[DFT (PBE)] Hf3Ga9Ge2 (P4/mmm): volume = 17.9 Å³/atom
[r²SCANh] Pb2LaCl2F5 (Imm2): volume = 17.3 Å³/atom
[DFT (r2SCAN)] NaAg(CN)2 (C2/c): volume = 17.1 Å³/atom [measured: volume = 17.61 Å³/atom (diffraction)]
[DFT (r2SCAN)] CsKSrBr4 (Imma): volume = 46.4 Å³/atom
[r²SCAN+U] KTlMnCl6 (R3): volume = 27.9 Å³/atom
[DFT (r2SCAN)] B2 TiCo (Pm-3m): volume = 13.3 Å³/atom
[DFT (PBE)] Rb4ZnO3 (P-1): volume = 24.3 Å³/atom
[DFT (PBE)] Ca3CSb (Pm-3m): volume = 24.8 Å³/atom
[DFT (PBE)] LiBaSb (P63/mmc): volume = 32.1 Å³/atom [measured: volume = 31.22 Å³/atom (293 K, diffraction)]
[hybrid DFT (HSE06)] NaBO2 (R-3c): volume = 17.5 Å³/atom
[r²SCAN+U] MgBe2(PO4)2 (C2): volume = 10.3 Å³/atom
[r²SCAN+rVV10] Sr2Zn2O(BO3)2 (P312): volume = 13.3 Å³/atom
[DFT (PBE)] ScNbAl2 (I4/mmm): volume = 17.8 Å³/atom
[DFT (r2SCAN)] Zr2BeB3 (P-6m2): volume = 10.9 Å³/atom
[HSEsol] CaBe2P2 (P-3m1): volume = 15.7 Å³/atom
[r²SCAN+U] Cs4NiO5 (P-1): volume = 24.5 Å³/atom
[DFT (r2SCAN)] U4RhGa12 (Im-3m): volume = 18.7 Å³/atom
[DFT (PBE)] Co2Pt (Cmcm): volume = 12.7 Å³/atom
[r²SCAN+U] CoMn3O4 (Pm): volume = 12.9 Å³/atom
[DFT (r2SCAN)] YFe4As2 (Pnnm): volume = 15.1 Å³/atom
[DFT (r2SCAN)] NaIn2F7 (C2): volume = 12.2 Å³/atom
[DFT (r2SCAN)] SrLu2ZnO5 (Immm): volume = 12.9 Å³/atom
[DFT (r2SCAN)] RbNa2AuO2 (Pnnm): volume = 18.8 Å³/atom [measured: volume = 18.90 Å³/atom (diffraction)]
[DFT (r2SCAN)] KMo3Te3 (P63/m): volume = 27.4 Å³/atom